LuRu2Si2 (I4/mmm): calculated and measured properties

Lattice constant a: calculated: DFT-PBE 4.157 Å; DFT-PBEsol 4.114 Å | experiment: 4.136 Å (diffraction); 4.131 Å (diffraction)
Lattice constant c: calculated: DFT-PBEsol 9.398 Å; DFT-PBE 9.479 Å | experiment: 9.411 Å (diffraction); 9.417 Å
Volume: calculated: optB88-vdW 16.36 Å³/atom; DFT-r2SCAN 16.12 Å³/atom; r2SCAN+rVV10 15.99 Å³/atom; SevenNet-0 (machine-learned potential) 16.42 Å³/atom; DFT-PBEsol 15.91 Å³/atom; LAK 16.42 Å³/atom; DFT (LDA) 15.56 Å³/atom; PET-OMAD-S (machine-learned potential) 15.85 Å³/atom; DFT-PBE 16.38 Å³/atom | experiment: 16.11 Å³/atom (diffraction); 16.06 Å³/atom (diffraction)